Compound  Space group  System  Functional  Remark  Highest Γ-point phonon frequency [cm^-1]  expt.
ZrSiC₂  R3m, #160  -  PET-OMat-S (machine-learned potential)  without LO-TO splitting  750  -
Ga₂AuCuSe₄  I-4, #82  -  SevenNet-l3i5 (machine-learned potential)  without LO-TO splitting  215  -
Zr2Au  I4/mmm  -  SevenNet-0 (machine-learned potential)  without LO-TO splitting  191  -
ordered Si₀.₁₂₅Ge₀.₈₇₅  P-43m, #215  (110) plane strained biaxially by +2%, remaining dimensions unchanged  GFN1-xTB (tight binding)  without LO-TO splitting  282  -
ε-CoSi  -  +1.6% biaxial strain parallel to (111)  PET-OMat-S+D3(BJ) (machine-learned potential)  without LO-TO splitting  447  unstrained CoSi (B20 cubic, P213): highest zone-centre phonon = 423.4 cm⁻¹ (single crystal, 40 K, inelastic neutron scattering)
CuInO  P4₃22, #95  -  DFT (PBEsol)  without LO-TO splitting  590  -
ThGeSe  I4/mmm, #139  at the lattice parameters of ThGeTe  PET-MAD-S 1.6 (machine-learned potential)  without LO-TO splitting  181  -
Al₃As₂Sb  P3m1, #156  ε_[0001] = +0.75%, uniaxial  PET-MAD-S 1.6 (machine-learned potential)  without LO-TO splitting  365  -